Calculated properties

1. C6H3Cl2NO2 (P2_1/m), pressurized to 2 GPa: PET-OMat-S+D3(BJ) (machine-learned potential) volume 11.2 Å³/atom; vs measured: C6H3Cl2NO2 (P21/m) at ambient pressure: volume = 13.26 Å³/atom (293 K, diffraction)